compound & symmetry & system & functional & remark & result & experiment \\
\hline
Pb$_4$CdSeTe$_4$ & Imm2, No. 44 & - & SevenNet-l3i5 (machine-learned potential) & - & formation energy -0.43 eV/atom & - \\
TiFeO3 & R-3c & - & AM05 & not the ground state & magnetic moment 0.80 μB/atom & - \\
PtSrH$_4$ & Immm, No. 71 & - & PET-OMat-S (machine-learned potential) & - & bulk modulus 38 GPa & - \\
Ba2BiTaO6 & C2/m & -1.5% uniaxial strain along [010] & DFT (LDA) & - & computed smallest direct gap 2.342 eV & Ba2BiTaO6 (R-3): band gap = 3.2 eV (film, 40 nm, optical absorption) \\
1T-hafnium(IV) selenide & P-3m1, No. 164 & +1.5% uniaxial strain along [0001] & optB88-vdW & - & volume 25.6 Å³/atom & - \\
SnSi4O9 & C2 & at 1.5 GPa & DFT-HSE06 & doubtful & hole mass (harmonic mean over directions) 2.638 m_e & - \\
WK$_4$O$_5$ & I4, No. 79 & -1% biaxial strain in the (110) plane & DFT-HSE06 & - & volume 17.9 Å³/atom & - \\
RuNiCo6 & Pmm2 & - & MACE-MPA-0 (machine-learned potential) & - & bulk modulus 211 GPa & - \\
IrVTa$_5$Sb & Pmm2, No. 25 & - & DFT-PBEsol & - & lowest optical phonon at the zone centre (negative if imaginary) 78.41 cm⁻¹ & - \\
In$_2$MgSeSTe$_2$ & P1, No. 1 & P1 order with 50% unlike pairs & DFT-PBEsol & - & energy relative to the P1 order with 67% unlike pairs 14.98 meV/atom & - \\
AuPd$_6$Fe & P4/mmm, No. 123 & - & EAM (force field) & - & shear modulus (Hill average) 48.65 GPa; Young's modulus (Hill average) 134.4 GPa; elastic constant C11 228.6 GPa; elastic constant C12 170.7 GPa; elastic constant C13 170.4 GPa; elastic constant C33 220.4 GPa & - \\
Ag$_3$Ni$_{12}$Fe & P4/mmm, No. 123 & - & DFT-PBEsol & - & formation energy 0.15 eV/atom & - \\
Ni$_9$Fe$_2$Si & P4/mmm, No. 123 & - & PBEsol+DMFT & - & computed band gap 0.00 eV & - \\
Bi$_2$S$_3$ (bismuth trisulfide) & P31c, No. 159 & -1.6% biaxial strain in the (0001) plane & DFT-PBEsol & - & computed band gap 0.30 eV & unstrained Bi2S3 (Pnma): band gap = 1.3 eV (direct) \\
Zr$_5$HfO$_6$ & P-62m, No. 189 & - & SevenNet-0 (machine-learned potential) & - & bulk modulus 196 GPa & - \\
ordered Ba$_2$AuAs$_{0.5}$P$_{0.5}$ & P2/m, No. 10 & - & PET-OMat-S+D3(BJ) (machine-learned potential) & - & shear modulus (Hill average) 15.70 GPa; Young's modulus (Hill average) 39.94 GPa; Poisson's ratio (Hill average) 0.272; longitudinal speed of sound in a polycrystal 2.906 km/s; transverse speed of sound in a polycrystal 1.626 km/s; elastic Debye temperature 162.2 K & - \\